DFT results

When W2Mo2S3Se5 [Cm] is calculated with r²SCAN+D3(BJ), the average volume per atom is 19.5 Å^3/atom.

When Br3 Fe1 [R-3, No. 148] ((0001) plane strained biaxially by -2.4%) is calculated with HSE03, the computed bandgap is 2.07 eV.

We ran PET-OMat-S (machine-learned potential) on C1 N1 Ni2 [P4/mmm, No. 123] and found that its elastic stiffness coefficient c44 is 59.17 GPa, its polycrystalline Poisson's ratio ν (Hill average) is 0.384, its longitudinal sound speed in the polycrystalline material is 6.763 km/s, its aggregate shear-wave velocity VS is 2.934 km/s and its Debye temperature from elastic constants is 485.4 K.

When ordered WGe0.5Si0.5O4 [Pmmm, No. 47] is calculated with PET-OMAD-S (machine-learned potential), the average volume per atom is 10.1 Å^3/atom.

When C1 Hf1 N2 W2 [P3m1, No. 156] (external pressure of 2 GPa) is calculated with GGA-PBEsol, the lattice parameter a is 3.134 Å, the lattice parameter c is 17.91 Å, the density is 12.78 g/cm^3 and the avg. NN distance rNN is 1.985 Å.

When FePt2Ni9 [P4/mmm] (+3% biaxial strain in the (110) plane, other dimensions held) is calculated with GGA-PBE, the computed bandgap is 0.00 eV.

When Y4GaN5 [R-3m] (on the lattice of Sc4GaN5) is calculated with GGA-PBE, the computed direct gap Eg,dir is 0.610 eV.

We ran MACE-MPA-0+D3(BJ) (machine-learned potential) on SnPtS4 [C2/m] (+2% biaxial strain in the (100) plane) and found that its average volume per atom is 20.6 Å^3/atom.

We ran GGA-PBE on Ag1 Co1 Cu2 [P4/mmm, No. 123] (external pressure of 2.5 GPa) and found that its magnetic moment per atom is 0.41 μ_B/atom.

When LaB6 (Pm-3m) is measured, the Young's modulus is 479 GPa (CaB6 type), the C11 is 453 GPa, the C12 is 18 GPa (single crystal, 200 K, ultrasonic), the C44 is 84 GPa (single crystal, 200 K, ultrasonic) and the Poisson's ratio is 0.2. When LaB6 [Pm-3m] is calculated with MACE-MPA-0 (machine-learned potential), the G_VRH is 104.3 GPa, the Hill Young's modulus EH is 267.0 GPa, the elastic stiffness coefficient c11 is 417.9 GPa, the elastic stiffness coefficient c12 is 94.20 GPa, the elastic stiffness coefficient c44 is 77.15 GPa and the polycrystalline Poisson's ratio ν (Hill average) is 0.280.

We ran AM05 on MgSn5O6 [P4mm] and found that its computed direct gap Eg,dir is 1.466 eV.

We ran HSE06@PBE on Al2 La1 O6 Y1 [R32, No. 155] (sheared by +1.8% between the [1-100] and [0001] axes) and found that its computed bandgap is 6.04 eV.

Experimentally, BaNbO3 (Pm-3m) has a volume of 13.18 Å³/atom (diffraction). When cubic perovskite BaNbO3 [Pm-3m, No. 221] is calculated with MACE-MPA-0 (machine-learned potential), the average volume per atom is 14.3 Å^3/atom.

We ran AM05 on ilmenite-type MnGeO3 [R-3, No. 148] and found that its computed bandgap is 1.11 eV.

In experiments on Zr0.5Ti0.5O2 (alloy, Pbcn) at ambient pressure, the band gap is 3.65 eV (diffuse reflectance at room temperature). When ordered Zr0.5Ti0.5O2 [P-4m2, No. 115] (external pressure of 4 GPa) is calculated with PBE0, the computed direct gap Eg,dir is 4.648 eV.

We ran GGA-PBEsol on N5 Ta4 [I4/m, No. 87] ((110) plane strained biaxially by -1%) and found that its average volume per atom is 10.9 Å^3/atom.

When C3 Ge5 Si8 [Pm, No. 6] is calculated with GGA-PBEsol, the average volume per atom is 17.1 Å^3/atom.

When Al1 N3 Nb1 W1 [P-62m, No. 189] is calculated with GGA-PBE, the average volume per atom is 10.9 Å^3/atom.

When SnSi2O6 [C222] (+2% uniaxial strain along [010]) is calculated with GGA-PBE, the average volume per atom is 16.6 Å^3/atom.

When Al4 Cu4 Pd1 Sn1 [Cm, No. 8] ((001) plane strained biaxially by +0.5%) is calculated with PET-OMat-S (machine-learned potential), the strain-induced change in total energy is 0.387 meV per atom and the average in-plane stress (tensile positive) is 0.806 GPa.

When HgZnTe2 [P-4m2] (-2.25% uniaxial strain along [110], other dimensions held) is calculated with GGA-PBEsol (remark: doubtful: the gap is so narrow that the bands may be crossed or inverted), the computed bandgap is 0.08 eV.

We ran HSE on β-Y2Si2O7 [C2/m] (+1% uniaxial strain along [001]) and found that its computed direct gap Eg,dir is 6.561 eV.

In the lab, LaCo2P2 (I4/mmm) shows an ordered moment of 0.46 μB (single crystal, for Co, 2 K, spontaneous magnetisation per Co). When ThCr2Si2-type LaCo2P2 (ferromagnetic (001) sheets with alternating magnetization) is calculated with AM05, the density of states within about 0.4 eV of the Fermi energy is 0.785 states/eV per atom, the highest spin magnetic moment among all atomic sites is 0.243 μ_B and the total energy with respect to the ferromagnetically initialised solution is -0.97 meV per Co atom.

Experiment gives Se (P3221) a volume of 27.10 Å³/atom (diffraction). We ran MACE-MPA-0+D3(BJ) (machine-learned potential) on trigonal Se [P3_221, No. 154] (remark: doubtful: it relaxed to a cell whose proportions differ from the given one's by over 8%) and found that its average volume per atom is 28.7 Å^3/atom.